First-principles data

Q: What does r2SCAN give for Y4Zr3O12 (space group C2/m)?
A: The formation energy is -3.75 eV atom⁻¹.

Q: What does r2SCAN give for thallium gallium telluride (Tl2Ga4Te9) (space group #83)?
A: The formation energy is -0.36 eV atom⁻¹.

Task: estimate the r2SCAN+U result for barium copper oxide (Ba2CuO3) (space group #12).
Answer: formation energy -2.23 eV atom⁻¹

Task: estimate the vdW-DF3-opt2 result for ε-gallium(II) selenide.
Answer: formation energy -0.56 eV atom⁻¹
Experiment gives GaSe (P-6m2) a formation enthalpy of -159 kJ/mol, or -0.824 eV/atom (298 K).

Task: estimate the PBE0 result for lutetium borate (LuBO3) (space group #74).
Answer: formation energy -2.83 eV atom⁻¹

Task: estimate the r2SCAN+U result for LiFe2CrV2O8 (space group Cm).
Answer: formation energy -2.19 eV atom⁻¹

Q: What does r2SCAN give for Ba6PtGeP (space group C2)?
A: The formation energy is -0.73 eV atom⁻¹.

Task: estimate the r2SCAN+U result for monoclinic copper(II) oxide.
Answer: formation energy -0.81 eV atom⁻¹
When CuO (C2/c) is measured, the formation enthalpy is -0.8152 eV/atom (monoclinic).

Q: What does r2SCAN give for tungsten diboride (WB2) (space group #166)?
A: The formation energy is -0.34 eV atom⁻¹.

Q: What does r2SCAN+rVV10 give for Sn5P12S5 (space group #6)?
A: The formation energy is -0.21 eV atom⁻¹.

Q: What does r2SCAN give for potassium zinc tin antimonide (K2Zn3Sn2Sb6) (space group #217)?
A: The formation energy is -0.25 eV atom⁻¹.

Q: What does r2SCAN give for CsIrTaO6 (space group Imma)?
A: The formation energy is -1.93 eV atom⁻¹.

Task: estimate the r2SCAN+rVV10 result for Mg2PdAgGeSb (space group #25).
Answer: formation energy -0.34 eV atom⁻¹

Task: estimate the r2SCAN result for potassium thallium rhenium oxide (KTlRe2O8) (space group #2).
Answer: formation energy -1.86 eV atom⁻¹

Task: estimate the r2SCAN+rVV10 result for magnesium iridium arsenide (Mg2IrAs) (space group #216).
Answer: formation energy -0.17 eV atom⁻¹

Task: estimate the r2SCAN result for intermetallic ThTl3 (space group #221).
Answer: formation energy -0.24 eV atom⁻¹

Q: What does r2SCAN give for Li3Hf2TaIr2PtGa2Si (space group #8)?
A: The formation energy is -0.80 eV atom⁻¹.

Q: What does r2SCAN give for Hf2SnO6 (space group Pbcn)?
A: The formation energy is -3.12 eV atom⁻¹.

Q: What does r2SCAN+rVV10 give for potassium palladium hydride (K6PdH2) (space group #164)?
A: The formation energy is -0.11 eV atom⁻¹.

Q: What does r2SCANh give for Hg2WO4 (space group C2/c)?
A: The formation energy is -1.48 eV atom⁻¹.
Measurements on Hg2WO4 (phase not stated) find a formation enthalpy of -958 kJ/mol (298 K).

Task: estimate the r2SCAN result for FeCo2B (space group Pnma).
Answer: formation energy -0.18 eV atom⁻¹

Q: What does HSE06 give for LiMg2GeO3N (space group #31)?
A: The formation energy is -1.88 eV atom⁻¹.

Task: estimate the r2SCAN+rVV10 result for bismuth oxysulfide (Bi2O2S) (space group #58).
Answer: formation energy -1.11 eV atom⁻¹

Task: estimate the r2SCAN result for barium ruthenium arsenide (BaRu3As2) (space group #191) (no spin).
Answer: formation energy -0.32 eV atom⁻¹

Task: estimate the r2SCAN result for Y4ZrRuRhN (space group #9).
Answer: formation energy -0.85 eV atom⁻¹

Q: What does r2SCAN give for cobalt gallium germanide (CoGaGe) (space group #216)?
A: The formation energy is -0.06 eV atom⁻¹.

Task: estimate the r2SCAN+rVV10 result for A7 P (space group R-3m).
Answer: formation energy 0.05 eV atom⁻¹
As measured, P (phase not stated) has a formation enthalpy of -4.2 kcal/mol (relative to solid P4).

Q: What does r2SCANh give for CsZrTiNbO7 (space group P-1)?
A: The formation energy is -3.17 eV atom⁻¹.

Q: What does rev-vdW-DF2 give for Li2PdAg2 (space group R-3m)?
A: The formation energy is -0.24 eV atom⁻¹.

Q: What does HSE06 give for Ge2W2Mo3N4Te6S2 (space group P3)?
A: The formation energy is -0.38 eV atom⁻¹.

Task: estimate the r2SCAN result for zirconium cobalt boride (ZrCoB4) (space group #65).
Answer: formation energy -0.64 eV atom⁻¹

Q: What does r2SCAN give for Li5Si3B12 (space group #119)?
A: The formation energy is -0.16 eV atom⁻¹.